BaVO3 (P-3m1): calculated and measured properties

Lattice constant a: calculated: r2SCAN meta-GGA 5.651 Å | experiment: 5.665 Å (5-layer polytype, powder, Guinier XRD)
Lattice constant c: calculated: r2SCAN meta-GGA 11.35 Å | experiment: 11.463 Å (5-layer polytype, powder, Guinier XRD)